DFT results

PBE gives PrFe4Ga8 (I4/mmm) a volume per atom of 15.2 Å³ per atom.
As measured, CuGaO2 (R-3m) has a volume of 11.32 Å³/atom (diffraction). WC gives α-CuGaO2 a volume per atom of 11.0 Å³ per atom.
PBE+U predicts that LuV4Co3O12 (C2/m) has a volume per atom of 10.3 Å³ per atom.
PET-MAD-S 1.6 (machine-learned potential) predicts that Ni3In2S2 (R-3m) (-1.5% uniaxial strain along [0001]) has a volume per atom of 16.0 Å³ per atom.
LDA gives VS2 (P-3m1) (+3.6% biaxial strain in the (0001) plane) a volume per atom of 16.2 Å³ per atom.
PBEsol gives FePtNi6 (P4/mmm) a volume per atom of 11.1 Å³ per atom.
r2SCAN predicts that K2CuSbCl6 (Fm-3m) has a volume per atom of 26.7 Å³ per atom.
MACE-MPA-0 (machine-learned potential) gives Sr2RuPbO6 (I4/m) a volume per atom of 14.5 Å³ per atom.
MACE-MPA-0 (machine-learned potential) gives VCo2 (P-3m1) a volume per atom of 11.5 Å³ per atom.
PET-OMat-S (machine-learned potential) gives BaNaAgSnSe4 (C2) (at 2 GPa) a volume per atom of 28.3 Å³ per atom.
Measurements on Si3N4 (P63/m) find a volume of 10.40 Å³/atom (295 K, diffraction). PET-MAD-S 1.6 (machine-learned potential) predicts that beta-Si3N4 (P6_3/m) (started as P63) has a volume per atom of 10.4 Å³ per atom.
r2SCAN gives MoRuN (I-4m2) a volume per atom of 11.7 Å³ per atom.